N12-SX run on PtNi₂Ti (space group P4/mmm), biaxially strained by +3% in the (001) plane finished: mean Fermi velocity = 3.836 10⁵ m/s
DD-RSH-CAM run on trirutile Ta₂MgO₆ finished: calculated smallest direct gap = 5.487 eV [measured: band gap 4.28 eV (absorption edge in optical transmission)]